compound, space group, system, theory, calculated bandgap energy [eV], measured
BiLi (110), P4/mmm, d_slab = 11.8 Å, rSCAN, 0.00, "bulk BiLi (P4/mmm): band gap = 0 eV (a metal, no gap)"
PbSeSnTe (112̄0), R3m, d_slab = 4.4 Å, HSE06@PBE, 1.51, -